Calculated properties

When Pt<sub>7</sub>V (#225) is calculated with WC (remark: doubtful), the magnetization M is 0.2 Bohr magnetons per atom.

We ran r2SCAN meta-GGA on AgZnGaSe3 (Cm) (+1.5% uniaxial strain along [010], other dimensions held) and found that its theoretical energy band gap is 0.5 eV.

We ran r2SCAN meta-GGA on ScY<sub>3</sub>La<sub>2</sub>Se<sub>9</sub> (#156) and found that its theoretical energy band gap is 1.3 eV.

When ZrRuFePb (F-43m) is calculated with vdW-DF-C09 (remark: without LO-TO splitting), the top zone-centre optical mode is 208 cm^-1.

We ran r2SCAN meta-GGA on BiPt<sub>8</sub>Sc<sub>2</sub> (#123) and found that its average volume per atom is 17 Å³ per atom.

When Te<sub>4</sub>As<sub>3</sub>PSe<sub>2</sub> (#8) is calculated with MN12-SX, the theoretical energy band gap is 0.7 eV.

We ran r2SCAN+D3(BJ) on Sb2STe2 (Cm) (at 3 GPa) and found that its longest Te–neighbour distance in the first coordination sphere is 3.223 Å and its relative change in volume ΔV/V<sub>0</sub> is -9.522 %.

We ran SevenNet-l3i5 (machine-learned potential) on samarium oxychloride (#166) and found that its formation energy is -3.1 eV atom⁻¹. In experiments on SmOCl (P4/nmm), the formation enthalpy is -992 kJ/mol (298 K).

We ran MACE-MPA-0 (machine-learned potential) on CdAu<sub>5</sub>Pd<sub>6</sub> (#10) and found that its Voigt–Reuss–Hill shear modulus is 37.58 GPa, its Young's modulus (Voigt–Reuss–Hill average) is 103.2 GPa, its polycrystalline Poisson's ratio ν (Hill average) is 0.373, its aggregate compressional wave velocity V<sub>P</sub> is 3.607 km/s, its transverse acoustic velocity v<sub>T</sub> in polycrystalline form is 1.625 km/s and its Debye temperature (elastic) is 212.7 K.

When Ir<sub>4</sub>Nb<sub>3</sub>HfCa<sub>2</sub> (#21) is calculated with MACE-MPA-0 (machine-learned potential), the average volume per atom is 21 Å³ per atom.

When ZnCdTe2 (P-4m2) (+3% uniaxial strain along [110], other dimensions held) is calculated with GGA-PBEsol, the hole conductivity effective mass (directional harmonic mean) is 0.147 m_0, the strain energy is 4.709 meV/atom and the uniaxial stress σ (positive in tension) is 1.757 GPa.

When Ru<sub>3</sub>TiHf (#99) is calculated with r2SCAN meta-GGA (remark: doubtful: it includes the strain energy of another functional's geometry), the formation energy is -0.2 eV atom⁻¹.

We ran GGA-PBEsol on BaSrPb2Zn2N4 (Amm2) and found that its formation energy is -0.1 eV atom⁻¹.

We ran optB88-vdW on C<sub>10</sub>H<sub>14</sub>O<sub>4</sub>Pt (#2) (remark: doubtful) and found that its hole conductivity effective mass (directional harmonic mean) is 2.365 m_0.

We ran TM on CuYSi (#129) (at 3 GPa) and found that its DOS within ~0.2 eV of E<sub>F</sub> is 0.383 states/eV per atom.

We ran rVV10 on C<sub>2</sub>H<sub>6</sub>Zn (#14) and found that its average volume per atom is 10 Å³ per atom. In experiments on it, the volume is 10.61 Å³/atom (150 K, diffraction).